Computed values

When Pb3Ge5 [Amm2] (+1.5% biaxial strain in the (010) plane) is calculated with DFT-HSE06, the calculated bandgap energy is 0.00 eV.
When Cu3TaS2Te2 [Cmm2] is calculated with DD-RSH-CAM, the calculated bandgap energy is 2.12 eV.
We ran r²SCAN+rVV10 on Sc2FeRuIn2 [Amm2] and found that its calculated bandgap energy is 0.29 eV.
When KAgO [P4/nmm] is calculated with rVV10, the calculated bandgap energy is 0.00 eV.
When Ru₂PtNi [#65] ((100)-plane biaxial strain: +2.4%, cell clamped out of plane) is calculated with DFT-r2SCAN, the calculated bandgap energy is 0.00 eV.
When Ti₆ZnSn₂ [#189] is calculated with HSE12s, the calculated bandgap energy is 0.00 eV.
When cadmium thioaluminate [#82] (lattice fixed to that of CdAl₂Se₄) is calculated with DFT-r2SCAN, the calculated bandgap energy is 2.66 eV. Experiment gives unstrained CdAl2S4 (I-4) a band gap of 3.82 eV (single crystal, 295 K, transmittance and reflectance).
We ran LAK on Pt₂P₃N [#4] (-1.5% strain applied along the [010] axis) and found that its calculated bandgap energy is 0.55 eV.
We ran r²SCAN+rVV10 on Ca₂PdNiZn [#44] (at a pressure of 10 GPa) and found that its calculated bandgap energy is 0.00 eV.
When TiNbCu₃Al [#38] is calculated with BEEF-vdW, the calculated bandgap energy is 0.00 eV.
When IrPSe [#31] is calculated with HSEsol, the calculated bandgap energy is 1.50 eV.
When LiMn₂IO₆ [#146] is calculated with r²SCAN+rVV10, the calculated bandgap energy is 1.00 eV.
We ran HLE17 on Sn₂Ta₃SbO₁₂ [#1] and found that its calculated bandgap energy is 1.86 eV.
When CaMnS₂O₈ [#12] is calculated with DFT-HSE06, the calculated bandgap energy is 5.95 eV.
We ran HISS+SOC on InSb3STe5 [Cm] and found that its calculated bandgap energy is 0.59 eV.
We ran TM on NiZnGa [#131] and found that its calculated bandgap energy is 0.00 eV.
We ran DFT-PBEsol on beta-hafnium molybdate (under biaxial strain of +2% in the (001) plane) and found that its calculated bandgap energy is 2.90 eV.
When Sn2SeTe [Pmm2] is calculated with DFT-HSE06, the calculated bandgap energy is 0.00 eV.
We ran DD-RSH-CAM on NaAgCdGeSe₄ [#82] (-0.5% strain applied along the [100] axis) and found that its calculated bandgap energy is 2.34 eV.
We ran DFT-HSE06 on Zr2AgAl [I4/mmm] and found that its calculated bandgap energy is 0.00 eV.
We ran DFT-HSE06 on Hf2ZrTiO8 [Imm2] and found that its calculated bandgap energy is 4.26 eV.
When Mg₃Zn₃S₂Te₃Se [#8] is calculated with DFT-HSE06, the calculated bandgap energy is 2.44 eV.
We ran DFT-PBEsol on Sc3PdN [I4/mcm] and found that its calculated bandgap energy is 0.00 eV.
We ran DFT-PBEsol on CaMg₃Ge₈ [#166] and found that its calculated bandgap energy is 0.00 eV.
When LaAg₂GeSi [#107] (under biaxial strain of +1.2% in the (001) plane) is calculated with DFT (LDA), the calculated bandgap energy is 0.00 eV.
We ran DSH+SOC on LaLuCu₂O₂Te₂ [#99] and found that its calculated bandgap energy is 1.95 eV.
When YAlO3 [P21/m] is calculated with DFT-PBEsol, the calculated bandgap energy is 4.34 eV.
When wurtz-stannite Ag₂ZnSiS₄ ((001)-plane biaxial strain: +2%, cell clamped out of plane) is calculated with B1WC, the calculated bandgap energy is 2.34 eV. In experiments on unstrained Ag2ZnSiS4 (Pc), the optical gap is 3.28 eV.
When Sr₂Au [#58] (under biaxial strain of +2.4% in the (010) plane) is calculated with DFT-HSE06, the calculated bandgap energy is 0.00 eV.
When Ge2N2O [Imm2] (+1.6% biaxial strain in the (001) plane) is calculated with DFT-HSE06, the calculated bandgap energy is 4.00 eV.
When CaGeI₄ [#12] is calculated with DFT (LDA), the calculated bandgap energy is 2.26 eV.
We ran HISS on LaNbO4 [I41/a] and found that its calculated bandgap energy is 6.75 eV. Experiment gives LaNbO4 (C2/c) an optical gap of 4.35 eV (from a fit that allows for excitons, at an unstated temperature, by diffuse reflectance, on a powder).